Ti3Sn in Pm-3m, +0.8% biaxial strain parallel to (001)
functional: vdW-DF2
mean Fermi velocity ⟨vF⟩: 1.647 10⁵ m/s
energy relative to the unstrained structure: 0.347 meV atom⁻¹
mean in-plane stress (negative in compression): 0.383 GPa

LaYAl2 in Fm-3m
functional: MS0
remark: doubtful
mean Fermi velocity ⟨vF⟩: 5.779 10⁵ m/s

L12 Ni3Sn, [001] axis strained uniaxially by -1.2%
functional: LDA
mean Fermi velocity ⟨vF⟩: 1.464 10⁵ m/s

PbS in Pm-3m, at 6 GPa
functional: r2SCAN
mean Fermi velocity ⟨vF⟩: 4.863 10⁵ m/s

InBi in P4/mmm
functional: BLYP
remark: doubtful
mean Fermi velocity ⟨vF⟩: 8.136 10⁵ m/s

Ag2NiAu in P4/mmm, under 4.5 GPa pressure
functional: HISS+SOC
mean Fermi velocity ⟨vF⟩: 8.717 10⁵ m/s

ScBi in Pm-3m
functional: HSE06
remark: doubtful
mean Fermi velocity ⟨vF⟩: 3.938 10⁵ m/s

Np in P4/nmm
functional: PBEsol
remark: doubtful
mean Fermi velocity ⟨vF⟩: 2.165 10⁵ m/s

HfN in P63/mmc, [0001] axis strained uniaxially by -0.75%
functional: HSE06
remark: doubtful
mean Fermi velocity ⟨vF⟩: 8.205 10⁵ m/s

AgSbTe2 in Cmmm, on the lattice of AuSbTe2
functional: HSE06
remark: doubtful
mean Fermi velocity ⟨vF⟩: 9.517 10⁵ m/s

ReMn2Ga in Fm-3m
functional: vdW-DF-cx
mean Fermi velocity ⟨vF⟩: 2.561 10⁵ m/s

InPbTe2 in P4/mmm
functional: SCAN
remark: doubtful
mean Fermi velocity ⟨vF⟩: 5.731 10⁵ m/s

HfPd in P4/nmm, +1.5% biaxial strain parallel to (110)
functional: PBEsol
remark: doubtful
mean Fermi velocity ⟨vF⟩: 2.593 10⁵ m/s

VHg in P21/m
functional: mBEEF
mean Fermi velocity ⟨vF⟩: 3.375 10⁵ m/s

PuSb in Fm-3m
functional: PBEsol
mean Fermi velocity ⟨vF⟩: 0.679 10⁵ m/s
near-EF spin polarization: 97.27 %
maximum site-projected spin moment: 4.842 Bohr magnetons
energy relative to the Pm-3m phase: -7.34 meV atom⁻¹
experiment: ordered moment = 0.75 μB (NaCl type, for Pu, ferromagnetic phase)

TaNbC2 in P-6m2
functional: HSE06
remark: doubtful
mean Fermi velocity ⟨vF⟩: 6.831 10⁵ m/s

W
functional: LDA
mean Fermi velocity ⟨vF⟩: 8.019 10⁵ m/s

CdGa3 in Cmmm
functional: r²SCAN+D4
remark: doubtful
mean Fermi velocity ⟨vF⟩: 12.05 10⁵ m/s

Hg3Ag in Pmm2, in the unit cell of Au3Ag
functional: WC
remark: doubtful
mean Fermi velocity ⟨vF⟩: 13.11 10⁵ m/s

ScPtAuCu in Pmmm, +2.25% biaxial strain in the (001) plane
functional: r2SCAN
mean Fermi velocity ⟨vF⟩: 4.418 10⁵ m/s
energy relative to the unstrained structure: 6.197 meV atom⁻¹
mean in-plane stress (negative in compression): 3.259 GPa

CsCl-type IrAl
functional: HSE06
remark: doubtful
mean Fermi velocity ⟨vF⟩: 6.403 10⁵ m/s

WCo2Ni in P4/mmm, [001] axis strained uniaxially by +1.2%
functional: r²SCAN+rVV10
mean Fermi velocity ⟨vF⟩: 2.475 10⁵ m/s

Ti in P6/mmm
functional: r2SCAN
mean Fermi velocity ⟨vF⟩: 2.153 10⁵ m/s

CsCl-type CoSi in Pm-3m, +1.6% [001] uniaxial strain, lateral dimensions fixed
functional: rSCAN
mean Fermi velocity ⟨vF⟩: 2.759 10⁵ m/s
near-EF spin polarization: -61.26 %
maximum site-projected spin moment: 0.943 Bohr magnetons

Hf2GaC in R3m, under 4 GPa pressure
functional: SCAN+rVV10
mean Fermi velocity ⟨vF⟩: 6.335 10⁵ m/s

ZrTe2 in R-3m
functional: r²SCAN+D3(BJ)
mean Fermi velocity ⟨vF⟩: 4.303 10⁵ m/s

HfNb2Cu in P4/mmm
functional: HSE06
remark: doubtful
mean Fermi velocity ⟨vF⟩: 4.834 10⁵ m/s

alpha-Ta2C in P-3m1, +2.25% shear strain between [1-100] and [0001]
functional: r2SCAN
mean Fermi velocity ⟨vF⟩: 4.588 10⁵ m/s
energy relative to the unstrained structure: 2.986 meV atom⁻¹
shear stress: 2.863 GPa

NiAs-type ScTe, -1.5% biaxial strain parallel to (10-10)
functional: r2SCAN
remark: doubtful
mean Fermi velocity ⟨vF⟩: 2.951 10⁵ m/s

HfAuCuIn in F-43m
functional: WC
remark: doubtful
mean Fermi velocity ⟨vF⟩: 6.988 10⁵ m/s

L10 AuCu in P4/mmm, -0.8% uniaxial strain along [110]
functional: HSEsol
remark: doubtful
mean Fermi velocity ⟨vF⟩: 11.18 10⁵ m/s

MnTe in P63/mmc
functional: PBEsol
mean Fermi velocity ⟨vF⟩: 3.166 10⁵ m/s
maximum site-projected spin moment: 3.746 Bohr magnetons
experiment: ordered moment = 4.35 μB (single crystal, for Mn, single-crystal neutron diffraction at 90 K)